Formula & Space group & Method & Heat of formation [eV/atom] & lab value \\
\hline
B2C2Ni3O12Si & R-3 & r2SCAN & -1.9 & - \\
Ce4O12U3 & P-3m1 & r2SCAN+U & -3.7 & - \\
D03 LaMg3 & - & PBE & -0.1 & formation enthalpy = -12.9 kcal/mol (298 K) \\
ZrTiRh4Sn2 & P4/mmm & r2SCAN & -0.8 & - \\
ZrSiAs & P4/nmm & PBE & -0.8 & - \\
Cs2KP7 & Cm & r2SCAN+rVV10 & -0.5 & - \\
Li2TcO3 & R-3c & r2SCAN & -2.0 & - \\
AgSnTe2 & I41/amd & PBE & -0.1 & - \\
GaHO2 & Cm & r2SCAN & -1.7 & GaHO2 (Pnma): formation enthalpy = -705.1 kJ/mol (powder, from solubility measurements and heat-capacity entropy) \\
F6FeNaZn & P-31c & r2SCAN+U & -2.7 & - \\
CaF6Th & P-6 & r2SCAN & -4.4 & - \\
AlGeMoO6 & Cmmm & r2SCAN+U & -2.3 & - \\